{"formula": "SrIrNiP2", "sg": "I-4m2", "xc": "r²SCAN", "formation energy [eV per atom]": -0.86}
{"formula": "quartz (silicon dioxide)", "sg": "P3₂21, trigonal", "case": "pressurized to 4.5 GPa", "observed": "SiO2 (P42/mnm) at ambient pressure: optical gap 8.75 eV (single crystal, 290 K, optical absorption threshold)", "xc": "r²SCAN", "calculated smallest direct gap [eV]": 7.140}
{"formula": "zinc-blende ZnSe", "case": "uniaxial strain ε = -3% along [111]", "observed": "unstrained ZnSe (F-43m): volume 22.76 Å³/atom (diffraction)", "xc": "GGA-PBEsol", "volume [Å³ per atom]": 22.1}
{"formula": "Zr₂Se", "sg": "Cmcm, orthorhombic", "xc": "HSEsol", "density of states within about 0.4 eV of the Fermi level [states/eV per atom]": 0.421}
{"formula": "MgCdSSe", "sg": "Pmm2, orthorhombic", "case": "pressurized to 1.5 GPa", "xc": "vdW-DF-cx", "volume [Å³ per atom]": 25.3}
{"formula": "YWO₄", "sg": "Cmmm, orthorhombic", "case": "-3% biaxial strain in (001), no Poisson relaxation", "xc": "GGA-PBEsol", "density of states within about 0.2 eV of the Fermi level [states/eV per atom]": 0.387, "energy relative to the unstrained cell [meV/atom]": 30.18, "mean in-plane stress, positive in tension [GPa]": -13.47}
{"formula": "Pb₂AlNbO₆", "sg": "Fm3̄m, cubic", "case": "sheared by +2.4% between the [001] and [110] axes", "xc": "r²SCAN", "lowest optical phonon at the zone centre (negative if imaginary) [cm⁻¹]": -35.56, "mean electronic relative permittivity": 6.135, "long-wavelength refractive index (mean over directions)": 2.477}
{"formula": "In₂Ga₃Sb₂As₃", "sg": "Imm2, orthorhombic", "xc": "GGA-PBEsol", "bulk modulus [GPa]": 55}
{"formula": "HgZnSeS", "sg": "Cc, monoclinic", "case": "uniaxial strain ε = +2.4% along [010]", "xc": "HSE06", "calculated band gap [eV]": 1.15}
{"formula": "WRu₃C₄", "sg": "R3m, rhombohedral", "xc": "optB88-vdW", "density of states within about 0.2 eV of the Fermi level [states/eV per atom]": 0.503}
{"formula": "BaIn₂O₄", "sg": "I4₁/amd, tetragonal", "xc": "rev-vdW-DF2", "remark": "doubtful", "hole mass (harmonic mean over directions) [m_e]": 4.194}
{"formula": "tantalum arsenide", "sg": "Immm, orthorhombic", "xc": "AM05", "density of states within about 0.2 eV of the Fermi level [states/eV per atom]": 0.504, "mean Fermi velocity [10⁵ m/s]": 5.007}
{"formula": "CsKPH", "sg": "P3m1", "xc": "rSCAN", "remark": "doubtful: it includes the strain energy of another functional's geometry", "formation energy [eV per atom]": -0.37}
{"formula": "NbSiP", "sg": "P4/nmm, tetragonal", "xc": "PET-OMAD-S (machine-learned potential)", "lowest optical phonon at the zone centre (negative if imaginary) [cm⁻¹]": 144.6}
{"formula": "AgBi3S6", "sg": "P-1", "xc": "GGA-PBEsol", "formation energy [eV per atom]": -0.23}
{"formula": "Li₅AuCu₄", "sg": "Cmmm, orthorhombic", "xc": "GGA-PBEsol", "bulk modulus [GPa]": 55}
{"formula": "Hg2Zn3S2Te3", "sg": "R3m", "case": "-1% biaxial strain in the (10-10) plane", "xc": "PET-OMat-S (machine-learned potential)", "remark": "without LO-TO splitting", "highest zone-center phonon frequency [cm⁻¹]": 304}
{"formula": "Rb₃KNa₄S₄", "sg": "I4mm, tetragonal", "xc": "r²SCAN", "static dielectric constant": 8.0}
{"formula": "magnesia", "sg": "P4₂/mnm, tetragonal", "observed": "MgO (Fm-3m): refractive index 1.74 (at 589 nm); MgO (rocksalt, Fm-3m): exciton binding energy 140 meV", "xc": "G0W0+BSE", "binding energy of the lowest direct exciton [eV]": 0.774, "energy of the lowest bright exciton [eV]": 5.321, "refractive index at 589 nm with excitons": 1.674}
{"formula": "YTl2InCl6", "sg": "R3", "xc": "PET-OMat-S (machine-learned potential)", "volume [Å³ per atom]": 35.3}
{"formula": "orthorhombic perovskite lanthanum indate", "xc": "vdW-DF-cx", "remark": "doubtful: it includes the strain energy of another functional's geometry", "formation energy [eV per atom]": -2.71}
{"formula": "Mg₄GeSe₄S", "sg": "Cm, monoclinic", "xc": "r²SCAN", "volume [Å³ per atom]": 20.4}
{"formula": "GaAl₄N₅", "sg": "I4/m, tetragonal", "case": "uniaxial strain ε = +1.5% along [001]", "xc": "r²SCAN", "volume [Å³ per atom]": 8.5}
{"formula": "In2Ga2Sb3As", "sg": "C2", "xc": "PBE0", "calculated band gap [eV]": 0.95}